Calculated properties

| compound | symmetry | theory | computed Eg (direct) [eV] | observed |
|---|---|---|---|---|
| rocksalt BN | - | rev-vdW-DF2 | 5.866 | BN (hexagonal (h-BN), P63/mmc): smallest direct gap = 6.4 eV (film, 300 K, photocurrent spectroscopy) |
| Li7Ag2N3 | R-3m, #166 | LDA | 0.933 | - |